Simulation summary

| crystal | space group | case | functional | remark | result | expt. |
|---|---|---|---|---|---|---|
| β-KrF<sub>2</sub> | - | - | MGGAC | doubtful | average electron effective mass 1.61 mₑ | - |
| La4Ag5Au | Amm2 | - | r2SCAN+SOC | - | electronic density of states near the Fermi level (within about 0.2 eV) 0.810 states/eV per atom | - |
| montroydite (HgO) | - | -1.5% [100] uniaxial strain | PBEsol+D3(BJ) | doubtful: it relaxed to a cell whose proportions differ from the given one's by over 8% | V/N 14 Å³ per atom | unstrained HgO (Pnma): volume 16.07 Å³/atom (diffraction) |
| intermetallic VRe<sub>2</sub> | Fd-3m | - | WC | - | V/N 15 Å³ per atom | - |
| indium gold antimonide (In<sub>4</sub>AuSb<sub>5</sub>) | R-3m | - | PET-MAD-S 1.6 (machine-learned potential) | - | frequency of the lowest Γ-point optical mode (negative values denote imaginary frequencies) 27.86 cm⁻¹ | - |
| Cd<sub>3</sub>GeO<sub>4</sub> | P1 | - | DFT (r2SCAN) | - | formation enthalpy -1.3 eV atom⁻¹ | - |
| manganese nitride (Mn<sub>8</sub>N) | Fm-3m | - | DFT (PBEsol) | doubtful | V/N 10 Å³ per atom | - |
| TlHF<sub>2</sub> | R-3m | - | DFT (PBEsol) | - | bulk modulus B 25 GPa | - |
| intermetallic TaNb<sub>2</sub>Ni<sub>2</sub>Al<sub>7</sub> | Cm | +1.5% [010] uniaxial strain | DFT (r2SCAN) | - | maximum first-shell Al–neighbour separation r<sub>max</sub> 3.018 angstrom; average lateral strain -0.326 % | - |
| intermetallic TaAuGa<sub>2</sub> | P4/mmm | - | DFT (PBEsol) | - | frequency of the lowest Γ-point optical mode (negative values denote imaginary frequencies) 61.93 cm⁻¹ | - |
| gallium aluminum phosphide (GaAl<sub>4</sub>P<sub>5</sub>) | I-4m2 | - | GFN1-xTB (tight binding) | - | V/N 22 Å³ per atom | - |
| Li2C2N2TeSe | P3m1 | - | DFT (PBEsol) | - | V/N 26 Å³ per atom | - |
| SrO2 | Pnma | +1.6% biaxial strain in the (001) plane | DFT (PBEsol) | - | computed smallest direct gap 2.962 eV | - |
| Ti<sub>2</sub>NbS<sub>3</sub>Te<sub>3</sub> | P3m1 | same cell size and shape as Hf<sub>2</sub>NbS<sub>3</sub>Te<sub>3</sub> | optB88-vdW | - | electronic density of states near the Fermi level (within about 0.2 eV) 0.659 states/eV per atom | - |
| In4BP5 | R3m | - | PET-OMAD-S (machine-learned potential) | - | V/N 23 Å³ per atom | - |
| iron copper aluminum carbide (Fe<sub>2</sub>CuAlC) | P4/mmm | - | DFT-LDA | - | stiffness matrix element C13 110.6 GPa; stiffness matrix element C33 417.3 GPa; stiffness matrix element C44 53.43 GPa; largest on-site spin moment 0.399 Bohr magnetons; magnetocrystalline anisotropy K per atom (K > 0 for an easy axis) 0.020 meV/atom; K<sub>u</sub> 0.320 MJ/m³ | - |
| barium antimonide (BaSb) | P6<sub>3</sub>/mmc | - | DFT (PBEsol) | - | V/N 41 Å³ per atom | - |
| In<sub>7</sub>AlN<sub>4</sub>P<sub>4</sub> | P3m1 | - | DFT (r2SCAN) | - | V/N 20 Å³ per atom | - |
| barium lutetium ruthenium oxide (Ba<sub>2</sub>LuRuO<sub>6</sub>) | Fm-3m | - | DFT-LDA | - | net spin moment 0.3 μ_B/atom | - |
| cobalt nickel germanide (CoNi<sub>3</sub>Ge<sub>2</sub>) | P4mm | (001) plane strained biaxially by +2.4%, remaining dimensions unchanged | WC | - | computed bandgap energy 0.0 eV | - |
| Al<sub>2</sub>SiO<sub>5</sub> | Cmcm | same cell size and shape as Al<sub>2</sub>TiO<sub>5</sub> | SCAN+rVV10 | - | m<sub>h</sub>* (harmonic average over directions) 1.890 mₑ | - |
| LaInHgS3 | Cmcm, No. 63 | +1% strain applied along the [100] axis | DFT (r2SCAN) | - | m<sub>h</sub>* (harmonic average over directions) 0.495 mₑ; strain energy per atom 0.240 meV/atom; uniaxial stress (+ tensile, − compressive) 0.301 GPa | - |
| zircon GdVO<sub>4</sub> | - | (100) biaxial strain, ε = -1.5% | LDA+U+SOC | - | net spin moment 1.2 μ_B/atom | - |
| rhodium zinc antimonide (Rh<sub>3</sub>Zn<sub>2</sub>Sb) | P-3m1 | - | DFT (PBEsol) | - | V/N 14 Å³ per atom | - |